compound; space group; system; experiment; functional; remark; mean atomic volume [Å3/atom]
MoWO5; C2/c; -; -; MACE-MPA-0 (machine-learned potential); -; 12.8
tetragonal Pb1 S1; I4/mmm, #139; -; Pb1 S1 (Fm-3m): volume 25.91 Å³/atom (150 K, diffraction); LDA; -; 24.9
monoclinic As2 Ga5 P3; C2, #5; -; -; LDA; -; 20.9
tetragonal Ga5 N4 P1; I4̄m2, #119; +0.5% biaxial strain in the (001) plane; -; r2SCAN; -; 13.0
rhombohedral Mg1 Pb3 Sn1 Te5; R3m, #160; -1% uniaxial strain along [11-20]; -; r2SCAN; -; 32.6
orthorhombic Ba1 Ga4 O7; Pmn2₁, #31; -0.5% biaxial strain in the (001) plane; -; r2SCAN; -; 14.2
monoclinic Al1 N4 Sc3; P2/m, #10; -; -; optB88-vdW; -; 10.8
tetragonal Al1 In2 N4 Sc1; I4/mmm, #139; -; -; MACE-MPA-0 (machine-learned potential); -; 11.6
monoclinic Mg5 Sr1 Te6; C2/m, #12; -; -; r2SCAN; -; 28.2
orthorhombic Al1 Cu1 Ni2; Pmmn, #59; -; -; mBEEF; -; 11.1
cubic Cu3 Te4 Zn1; P4̄3m, #215; -; -; PBEsol; -; 22.6
orthorhombic Ba2 In2 O5; Ima2, #46; -; volume 16.97 Å³/atom (diffraction); PET-OMat-S (machine-learned potential); -; 17.7
trigonal Cd3 Hg1 S3 Te1; P3m1, #156; -; -; PET-MAD-S 1.6+D3(BJ) (machine-learned potential); -; 27.3
tetragonal Rh1 Si2 Zn1; P4/nmm, #129; -; -; SevenNet-l3i5 (machine-learned potential); -; 14.5
orthorhombic Cd1 Hg1 Pb2 Sn4 Te8; Fmmm, #69; -; -; PBEsol; -; 30.6
trigonal C5 Nb1 Si2 Ti2; P3m1, #156; -; -; MACE-MPA-0 (machine-learned potential); -; 12.3
ZnGa2HfO6; P-6m2; -; -; r2SCAN+D3(BJ); -; 11.5
orthorhombic Co8 Ge1 Si1 Y2; Immm, #71; -; -; r2SCAN; -; 14.1
hexagonal Mn3 N1; P6₃22, #182; +0.8% biaxial strain in the (10-10) plane; -; SevenNet-l3i5 (machine-learned potential); -; 10.7
Pt2PbGe2; P63/mmc; -; -; r2SCAN+SOC; -; 19.7
tetragonal F5 Rb2 Ti1; P4/mmm, #123; -; -; PBEsol; -; 19.1
orthorhombic Mo1 Ru2 Si3 Zr3; Amm2, #38; -; -; PBEsol; -; 15.8
rhombohedral Hg3 Mg1 S4; R3m, #160; +3% biaxial strain in the (11-20) plane; -; SevenNet-0 (machine-learned potential); -; 26.8
tetragonal Lu1 Tl6 Y1; P4/mmm, #123; -; -; PBEsol; -; 25.1
tetragonal Cu5 Mn1 P1; P4/mmm, #123; -; -; SevenNet-l3i5 (machine-learned potential); doubtful: it relaxed to a cell whose proportions differ from the given one's by over 8%; 13.2
Ca3Ga4Si2; C2/m; -1% uniaxial strain along [100]; -; PBEsol; -; 21.2
monoclinic Al5 Ni2 Ru3; P2/m, #10; -; -; PBEsol; -; 12.7
rhombohedral Rb3 Se1 Te3 V1; R3m, #160; -; -; HSE06; -; 41.5
orthorhombic Cs1 Po1; Pbam, #55; -; -; PBEsol; -; 44.7
tetragonal Hf4 N4 W1; I4/m, #87; -; -; PBEsol; -; 12.0
rhombohedral Cu1 Ga1 O6 Si2; R3, #146; at 20 GPa; -; PBEsol; -; 8.3
B2 PdIn; -; -1.5% biaxial strain in the (111) plane; -; PBEsol; -; 16.8